DFT results

- W$_2$IrNi [Pmmm, no. 47]: revTPSS (remark: doubtful: it includes the strain energy of another functional's geometry) energy of formation -0.1 eV per atom
- HfCrN2 [P4/mmm]: DFT-PBEsol (remark: doubtful: it includes the strain energy of another functional's geometry) energy of formation -1.2 eV per atom
- K$_2$Ni$_5$Sn$_3$ [I4/mmm, no. 139]: DFT-PBE energy of formation -0.1 eV per atom
- CrB-type ThRh: MACE-MPA-0 (machine-learned potential) energy of formation -1.0 eV per atom [experiment: formation enthalpy -232.6 kJ/mol, or -1.205 eV/atom (orthorhombic, 298 K)]
- TaOSe [Cmmm, no. 65]: SevenNet-0 (machine-learned potential) energy of formation -1.6 eV per atom
- CdSn4SSe4 [Imm2]: DFT-PBE energy of formation -0.4 eV per atom
- MnFe$_3$Pt$_2$Pd$_2$ [Pmmm, no. 47]: DFT-PBEsol energy of formation -0.1 eV per atom
- GeSi$_5$N$_8$ [Pm, no. 6]: DFT (r2SCAN) (remark: doubtful: it includes the strain energy of another functional's geometry) energy of formation -1.1 eV per atom
- AuCu2 [Fd-3m]: DFT-PBEsol energy of formation 0.0 eV per atom
- Al2B2N3P [P3m1]: DFT-PBEsol energy of formation -0.9 eV per atom
- scandium aluminate [R32, no. 155]: DFT (LDA) (remark: doubtful: it includes the strain energy of another functional's geometry) energy of formation -3.6 eV per atom
- ilmenite-type lithium tantalate: DFT-PBE energy of formation -2.7 eV per atom [experiment: LiTaO3 (hexagonal, R3c): formation enthalpy -1419.2 kJ/mol (298 K)]
- Cs$_2$Tl$_2$Br$_3$F$_3$ [R3m, no. 160]: DFT (LDA) energy of formation -1.9 eV per atom
- SrSbP [P4/nmm, no. 129]: SevenNet-l3i5 (machine-learned potential) energy of formation -0.7 eV per atom
- Rb$_2$SeCl$_3$I$_3$ [R3m, no. 160]: DFT-PBE (remark: doubtful: it includes the strain energy of another functional's geometry) energy of formation -1.2 eV per atom
- AlTiO3 [No. 161]: DFT-PBE (remark: doubtful: it includes the strain energy of another functional's geometry) energy of formation -2.8 eV per atom
- ordered MgS0.25Se0.25Te0.5 [P3m1]: DFT (LDA) energy of formation -1.1 eV per atom
- AsPSe$_3$ [C2/m, no. 12]: DFT (LDA) (remark: doubtful: it includes the strain energy of another functional's geometry) energy of formation -0.1 eV per atom
- MgZnO2 [Cm]: r²SCAN+D4 (remark: doubtful: it includes the strain energy of another functional's geometry) energy of formation -2.3 eV per atom
- Li$_4$GeSiP$_4$ [Amm2, no. 38]: DFT-PBE (remark: doubtful: it includes the strain energy of another functional's geometry) energy of formation -0.2 eV per atom
- LiMgPt4 [P-6]: DFT-PBEsol energy of formation -0.5 eV per atom
- Zr$_3$VCN$_3$ [Amm2, no. 38]: DFT-PBE energy of formation -1.4 eV per atom
- Ho$_2$Fe$_{17}$C [C2/m, no. 12]: DFT-PBE energy of formation 0.0 eV per atom
- Au$_2$SnTe$_3$ [Imm2, no. 44]: PET-MAD-S 1.6 (machine-learned potential) energy of formation -0.1 eV per atom
- Pr$_3$CoGe$_3$ [C2/m, no. 12]: DFT-PBE energy of formation -0.7 eV per atom
- LaGaSe3 [Pm-3m]: PBE+D3(BJ) (remark: doubtful: it includes the strain energy of another functional's geometry) energy of formation -0.9 eV per atom
- iron palladium [Pm-3m, no. 221]: DFT (LDA) (remark: not the ground state) energy of formation 0.2 eV per atom
- Zn$_4$P$_3$ [R-3m, no. 166]: optB88-vdW (remark: doubtful: it includes the strain energy of another functional's geometry) energy of formation 0.1 eV per atom
- AgCuIn [Cm, no. 8]: PBE+D3 (remark: doubtful: it includes the strain energy of another functional's geometry) energy of formation 0.0 eV per atom
- YScCl6 [R3]: PET-OMat-S+D3(BJ) (machine-learned potential) energy of formation -2.5 eV per atom
- Sn2Zr2SSe7 [P3m1]: rev-vdW-DF2 energy of formation -0.9 eV per atom
- fluorite-type cobalt disilicide: DFT-PBEsol energy of formation -0.6 eV per atom [experiment: formation enthalpy -98.7 kJ/mol (powder, 298 K, Knudsen effusion mass spectrometry)]